With DFT-r2SCAN, we obtain for Ca5Pt3 (space group I4/mcm) (no spin) a ρ<sub>calc</sub> of 6.73 g/cm^3, a cohesive energy per atom of 4.28 eV atom⁻¹ and a density of states at the Fermi level of 0.30 per eV per atom. With DFT-r2SCAN, we obtain for Ga<sub>4</sub>Hf<sub>4</sub>TaY (space group P4/m, tetragonal) a ρ<sub>calc</sub> of 10.75 g/cm^3, an E<sub>compound</sub> − E<sub>competing</sub> phases of 116 meV per atom, a cohesive energy per atom of 5.33 eV atom⁻¹ and a density of states at the Fermi level of 0.70 per eV per atom. Calculations on SFMO (space group C2/m, monoclinic) with r²SCAN+U yield an average volume per atom of 12.5 Å³/atom. Experiment gives Sr2FeMoO6 (I4/mmm) a volume of 12.28 Å³/atom (diffraction). With DFT-HSE06, we obtain for La<sub>2</sub>NaNbO<sub>6</sub> (space group P2<sub>1</sub>/c, monoclinic) a calculated E<sub>g</sub> of 5.23 eV. Calculations on CuI<sub>2</sub>In (space group I4/mcm, tetragonal) with DFT-HSE06 yield a calculated E<sub>g</sub> of 0.69 eV. With PBEsol+DMFT at 600 K with a fixed double counting, paramagnetic, we obtain for BeNi<sub>2</sub>Pd<sub>2</sub> (space group I4/mmm, tetragonal) (double counting: fixed, kelvin: 600) a band gap of the paramagnetic state from DMFT of 0.0 eV, a DFT+DMFT mass enhancement factor of 2.2, a linear specific-heat coefficient γ (DMFT, per f.u.) of 48.2 mJ/(mol K²), a largest long-lived local moment along one axis in paramagnetic DMFT of 0.4 Bohr magnetons and a largest instantaneous local magnetic moment along one axis from DMFT of 1.03 Bohr magnetons. With G0W0 with spin-orbit coupling, we obtain for BaCaIrH5 (space group P4/nmm) a calculated E<sub>g</sub> of 1.26 eV. Calculations on B<sub>5</sub>CK (space group P4mm, tetragonal) with DFT-PBE yield a total magnetic moment per atom of 0.00 Bohr magnetons per atom. Calculations on Eu<sub>2</sub>InLi<sub>4</sub>Sb (space group R-3m, rhombohedral) with DFT-r2SCAN yield a formation energy from the elements of -0.54 eV atom⁻¹. With DFT-PBE, we obtain for K<sub>2</sub>Na<sub>8</sub>O<sub>5</sub> (space group I4/mmm, tetragonal) a shear elastic modulus of 24 GPa and a Young's modulus of 61 GPa. With DFT-PBE, we obtain for CuAl2-type iron digermanide a total magnetic moment per atom of 0.00 Bohr magnetons per atom. Calculations on thallium tungstate (space group Fd-3m, cubic) with DFT-r2SCAN yield a ρ<sub>calc</sub> of 8.10 g/cm^3, an E<sub>compound</sub> − E<sub>competing</sub> phases of 38 meV per atom and a cohesive energy per atom of 5.08 eV atom⁻¹. In the lab, Tl2WO4 (hexagonal) shows a density of 7.854 g/cm³. With DFT-r2SCAN, we obtain for NO<sub>3</sub>TiV (space group C2/m, monoclinic) a total magnetic moment per atom of 0.00 Bohr magnetons per atom. Calculations on Li2ZnTiO4 (space group P21) with DFT-r2SCAN yield a ρ<sub>calc</sub> of 3.53 g/cm^3, an E<sub>compound</sub> − E<sub>competing</sub> phases of 33 meV per atom and a cohesive energy per atom of 5.11 eV atom⁻¹. With r²SCAN+rVV10, we obtain for Br<sub>3</sub>Cs<sub>4</sub>RaSb (space group R3m, rhombohedral) a formation energy from the elements of -1.58 eV atom⁻¹. Calculations on PbPdTe (space group P2<sub>1</sub>3, cubic) with r²SCAN+rVV10 yield a formation energy from the elements of -0.39 eV atom⁻¹. Calculations on BaMnNa<sub>2</sub>O<sub>8</sub>P<sub>2</sub> (space group P-3m1, trigonal) with r²SCAN+U yield a formation energy from the elements of -2.71 eV atom⁻¹. Calculations on EuDyCuS3 (space group Pnma) with DFT-r2SCAN yield a ρ<sub>calc</sub> of 6.19 g/cm^3, an E<sub>compound</sub> − E<sub>competing</sub> phases of -16 meV per atom and a density of states at the Fermi level of 0.12 per eV per atom. With PBEsol, quasi-harmonic to first order, we obtain for BaZnPF (space group P4/nmm) an α<sub>L</sub> (directional mean, 300 K, PBEsol) of 16.1 10⁻⁶/K, an average linear thermal expansion coefficient from 300 to 1000 K calculated with PBEsol of 16.9 10⁻⁶/K, a thermodynamic Gruneisen parameter γ<sub>th</sub> from PBEsol at room temperature of 1.46, an a-axis thermal expansion coefficient at room temperature (PBEsol) of 17.2 10⁻⁶/K, an α<sub>b</sub> (300 K, PBEsol) of 17.2 10⁻⁶/K and a CTE ∥ c at room temperature (PBEsol) of 14.0 10⁻⁶/K. With the learned potential PET-MAD, at its own relaxed structure and not DFT's, we obtain for Hf<sub>9</sub>PtRe<sub>4</sub> (space group P6<sub>3</sub>/mmc, hexagonal) an equilibrium volume predicted by a machine-learned interatomic potential of 19.69 Å³/atom, a MLIP formation energy (MLIP-relaxed structures) of -0.469 eV atom⁻¹ and a ML-potential decomposition energy (negative if stable, all structures relaxed with the same potential) of -18 meV per atom. With DFT-r2SCAN, we obtain for CuF<sub>6</sub>Fe (space group P2<sub>1</sub>/c, monoclinic) a total magnetic moment per atom of 0.38 Bohr magnetons per atom. Calculations on BaIn<sub>3</sub>LiN<sub>4</sub> (space group Cm, monoclinic) with r²SCANh yield a calculated direct band gap of 1.45 eV and a ρ<sub>calc</sub> of 6.52 g/cm^3. Calculations on FeO<sub>6</sub>Os<sub>2</sub> (space group C2/m, monoclinic) with r²SCAN+U yield a shear elastic modulus of 121.5 GPa. With DFT-r2SCAN, we obtain for FeHfIr<sub>2</sub> (space group P4/mmm, tetragonal) (NM calculation) a formation energy from the elements of -0.39 eV atom⁻¹.